WMo3S2Se6 in Cm; r²SCAN+D3(BJ); a: 26.41 Å; unit-cell parameter b: 3.266 Å; c: 5.656 Å; mass per unit volume: 7.027 g/cm³; average distance from each atom to its closest neighbor: 2.464 Å; angle β between the conventional lattice vectors a and c: 102.0 deg
monoclinic hafnium(IV) oxide in P2_1/c, under 5 GPa pressure; DFT-PBEsol; a: 5.040 Å; unit-cell parameter b: 5.186 Å; c: 5.172 Å; mass per unit volume: 10.47 g/cm³; average distance from each atom to its closest neighbor: 2.064 Å; shortest Hf–X distance (X in the first shell): 2.035 Å [lab value: HfO2 (P21/c): a = 5.116, b = 5.172, c = 5.295 Å (on the paper's own axes); HfO2 (monoclinic, baddeleyite type, P21/c) at ambient pressure: density 10.108 g/cm³ (298 K, X-ray density)]
MnNiZn2 in P4/mmm; DFT (LDA); a: 2.637 Å; c: 6.628 Å; mass per unit volume: 8.805 g/cm³; average distance from each atom to its closest neighbor: 2.469 Å
Sn2CSi5 in Cmm2; DFT-r2SCAN; a: 7.618 Å; unit-cell parameter b: 7.763 Å; c: 5.512 Å; mass per unit volume: 3.971 g/cm³; average distance from each atom to its closest neighbor: 2.215 Å; shortest Sn–X distance (X in the first shell): 2.298 Å
BaSrZr2O6 (barium strontium zirconium oxide) in Amm2, (001) biaxial strain, ε = +1.2%; DFT-PBEsol; a: 8.408 Å; unit-cell parameter b: 5.948 Å; c: 5.840 Å; mass per unit volume: 5.724 g/cm³; average distance from each atom to its closest neighbor: 2.219 Å; shortest Zr–X distance (X in the first shell): 2.065 Å
W2MoSi6 (tungsten molybdenum silicide) in C222, (010) biaxial strain, ε = -2%; DFT-PBEsol; a: 4.484 Å; unit-cell parameter b: 8.025 Å; c: 6.462 Å; mass per unit volume: 9.029 g/cm³; average distance from each atom to its closest neighbor: 2.510 Å; shortest W–X distance (X in the first shell): 2.528 Å
Hf3Te4 (hafnium telluride) in R-3m, (0001) biaxial strain, ε = +0.75%; PBE+D3(BJ); a: 3.770 Å; c: 46.33 Å; mass per unit volume: 9.134 g/cm³; average distance from each atom to its closest neighbor: 2.842 Å; shortest Hf–X distance (X in the first shell): 2.835 Å; longest center-to-vertex distance in the Hf coordination polyhedron: 3.190 Å
Hf2WTiO8 in C2/m, +1.6% biaxial strain in the (010) plane; DFT-PBE; a: 9.793 Å; unit-cell parameter b: 6.160 Å; c: 4.877 Å; mass per unit volume: 8.092 g/cm³; average distance from each atom to its closest neighbor: 2.033 Å; shortest Hf–X distance (X in the first shell): 2.068 Å
Pt3NiSi4 (platinum nickel silicide) in Cmc2_1, (001) biaxial strain, ε = -3%; DFT-PBEsol; a: 6.841 Å; unit-cell parameter b: 11.39 Å; c: 5.643 Å; mass per unit volume: 11.42 g/cm³; average distance from each atom to its closest neighbor: 2.342 Å; shortest Ni–X distance (X in the first shell): 2.307 Å
Al2NP in P3m1, under 5 GPa pressure; DFT-PBE; a: 3.451 Å; c: 11.38 Å; mass per unit volume: 2.800 g/cm³; average distance from each atom to its closest neighbor: 2.035 Å; shortest N–X distance (X in the first shell): 1.871 Å; longest center-to-vertex distance in the N coordination polyhedron: 2.044 Å
SnGe4Se5 in Cm; DFT-PBEsol; a: 6.888 Å; unit-cell parameter b: 19.93 Å; c: 4.027 Å; mass per unit volume: 5.852 g/cm³; average distance from each atom to its closest neighbor: 2.682 Å; angle β between the conventional lattice vectors a and c: 124.3 deg
h-tungstia in P6/mmm; DFT-PBEsol; a: 7.389 Å; c: 3.800 Å; mass per unit volume: 6.428 g/cm³; average distance from each atom to its closest neighbor: 1.901 Å [lab value: a = 7.298, c = 3.899 Å (diffraction); WO3 (P21/c): density 7.16 g/cm³ (crystalline, approximate)]
niobium(IV) oxide (NbO2) in C2/m; DFT-PBE; a: 13.27 Å; unit-cell parameter b: 3.888 Å; c: 6.870 Å; mass per unit volume: 5.024 g/cm³; average distance from each atom to its closest neighbor: 1.938 Å; angle β between the conventional lattice vectors a and c: 111.3 deg [lab value: NbO2 (I41/a): density 5.9 g/cm³ (X-ray)]
ZnCdSn2O6 (zinc cadmium tin oxide) in Cm; DFT-PBE; a: 11.67 Å; unit-cell parameter b: 3.276 Å; c: 7.834 Å; mass per unit volume: 5.993 g/cm³; average distance from each atom to its closest neighbor: 2.053 Å; angle β between the conventional lattice vectors a and c: 109.0 deg
La8N4S3Se3 in Pm, (001) biaxial strain, ε = -2.25%; DFT-PBEsol; a: 6.893 Å; unit-cell parameter b: 3.954 Å; c: 15.68 Å; mass per unit volume: 5.833 g/cm³; average distance from each atom to its closest neighbor: 2.545 Å; shortest N–X distance (X in the first shell): 2.313 Å
magnesium scandium selenide (MgSc2Se4), two-dimensional crystal; DFT-PBEsol; a: 4.089 Å; average distance from each atom to its closest neighbor: 2.536 Å; vertical distance between the top and bottom atoms: 9.821 Å